compound  space group  case  method  remark  result  expt.
ordered Ga0.5Al1.5O3  R3, #146  -  PBE+D3  -  calculated band gap 4.55 eV  Ga0.5Al1.5O3 (alloy, R-3c): band gap 7.88 eV (film, XPS energy-loss onset)
GaAlO3  I4/mcm  -  vdW-DF-cx  -  volume 9.5 Å³/atom  -
Ni5Te8 (nickel telluride)  C2/m, #12  -  GGA-PBE  -  density of states within about 0.4 eV of the Fermi level 0.613 states/eV per atom  -
MgZnO2  P3m1  +1.5% uniaxial strain along [0001], other dimensions held  GGA-PBEsol  -  mean electron effective mass 0.25 m_e  -
ordered Ge0.2Si0.8C  I-4m2, #119  -2.4% uniaxial strain along [110]  GGA-PBEsol  -  lattice constant a 3.084 Å; lattice constant c 22.12 Å; density 3.869 g/cm³; mean distance to the nearest neighbour 1.890 Å; shortest distance from Si to its first shell of neighbours 1.879 Å; longest distance from Si to its first shell of neighbours 1.888 Å  -
HgAl5 intermetallic  P-6m2, #187  -  r²SCAN  -  volume 17.6 Å³/atom  -
Ge5Si9  R3m  +3% biaxial strain in the (10-10) plane  Tersoff (force field)  -  volume 21.8 Å³/atom  -
ordered Sc0.6Ga0.4N  Immm, #71  on the lattice of Sc3In2N5  GGA-PBEsol  doubtful  mean electronic relative permittivity 10.24  -